According to DFT (PBE), a neutral interstitial lithium atom in tetragonal Hf3ZrO8 (#121) (calculated in a cell of 24 atoms) has a maximum host-atom displacement Δr_max of 0.296 Å. According to DFT (PBE), the (010) face of monoclinic Pt4GeSi (#12) (6.0-Å-thick slab) has a mean nearest-neighbour (NN) spacing of 2.439 Å, an extent of the slab's atomic coordinates along the surface normal of 4.270 Å and a minimum atomic pair distance r_min of 2.360 Å. At the DFT (PBEsol) level, the (10-10) face of trigonal TaNb2C3 (#164) (5.4-Å-thick slab) shows a mean nearest-neighbour (NN) spacing of 2.046 Å, an extent of the slab's atomic coordinates along the surface normal of 4.276 Å and a minimum atomic pair distance r_min of 2.022 Å. Measurements on Sc2BC2 (I4/mmm) find a = 3.326, c = 10.674 Å (diffraction). At the DFT (r2SCAN) level, Sc2BC2 (I4/mmm) shows a unit cell dimension a of 3.341 Å and a c-axis length of 10.67 Å. According to rev-vdW-DF2, antimony at the hafnium position (next to 6 Se) in hexagonal HfSeTe (#187) (25% Sb doping, -0.5% biaxial strain in the (0001) plane) has a DOS within ~0.4 eV of E_F of 0.567 states/eV per atom. According to DFT (PBE), monoclinic HfTiGe2Si2 (#5) (remark: doubtful: it includes the strain energy of another functional's geometry) has a formation enthalpy of -0.43 eV/atom. According to DFT (PBE), the (010) face of orthorhombic TaNb2CN2 (#44) (8.8-Å-thick slab) has an E_vac − E_F of 3.07 eV. At the DFT (PBEsol) level, the (11-20) face of hexagonal ZrWC2 (#187) (4.6-Å-thick slab) shows an E_vac − E_F of 3.67 eV. According to PBE0, rhombohedral BiAlO3 (#161) has a computed band gap of 4.85 eV. Experiment gives SiO2 (amorphous) an ionisation energy of 9.4 eV. At the DFT (PBEsol) level, the (100) face of α-cristobalite SiO2 (#92) (7.6-Å-thick slab) shows a valence band maximum below the vacuum level of 8.04 eV. According to DFT (PBEsol), Cs2Se (Pnma) has a mean atomic volume of 42.3 Å3/atom. According to DFT-LDA, rhombohedral Hg2PBr (#160) has a formation enthalpy of -0.23 eV/atom. At the HSE06@PBE level, a freestanding sheet of monoclinic Bi2Sb2SeTe5 (#6) (1 layer thick) shows a computed minimum direct energy gap of 1.475 eV. At the DFT (PBE) level, the (11-20) face of wurtzite BN (7.6-Å-thick slab) shows a valence band maximum below the vacuum level of 6.61 eV. At the DFT (PBEsol) level, sulfur at the nitrogen position in hexagonal Fe3N (#182) (1 out of 6) shows a DOS within ~0.4 eV of E_F of 0.960 states/eV per atom, a spin polarisation in the vicinity of the Fermi level of -41.38 %, a M_tot per cell of 34.67 Bohr magnetons and a highest spin moment of any atom of 1.993 Bohr magnetons. According to MACE-MPA-0 (machine-learned potential), normal spinel Mg2SnO4 has a mean atomic volume of 11.6 Å3/atom. According to DFT (PBEsol), Hf substituting for Sr in C14 SrMg2 (P63/mmc) (1 in 12) has a DOS within ~0.4 eV of E_F of 0.789 states/eV per atom. According to DFT (PBE), neutral iron on the tin site in Heusler TiFe2Sn (calculated in a cell of 32 atoms) (remark: doubtful: the moment doesn't fit the electron count, so bands are partly filled on this k-mesh) has a M_tot per cell of 4.222 Bohr magnetons and a highest spin moment of any atom of 2.810 Bohr magnetons. At the AM05 level, triclinic PdBiSb (#2) shows a DOS within ~0.2 eV of E_F of 0.398 states/eV per atom. According to r²SCAN+SOC, the (010) face of orthorhombic TaNbAsP (#44) (10.2-Å-thick slab) has a computed band gap of 0.00 eV. According to DFT (r2SCAN), neutral titanium on the strontium site in cubic SrTiO3 (#221) (calculated in a cell of 40 atoms) has a M_tot per cell of 1.997 Bohr magnetons and a highest spin moment of any atom of 1.671 Bohr magnetons. At the SevenNet-l3i5 (machine-learned potential) level, nitrogen at the oxygen position in tetragonal RuO2 (#136) (1 out of 16) shows a substitution energy of 2.77 eV. At the DFT (PBE) level, trigonal NiCoPd (#156) shows a mean atomic volume of 12.6 Å3/atom. At the MACE-MPA-0+D3(BJ) (machine-learned potential) level, a freestanding sheet of trigonal Hf3Se5S (#157) (1 layer thick) shows a cleavage energy E_cl of 0.44 J/m2.